With PBEsol, we obtain for Cr3S4-type Co₃Se₄ a mean atomic volume of 15.3 A^3/atom. Experimentally, it has a volume of 16.40 Å³/atom (diffraction).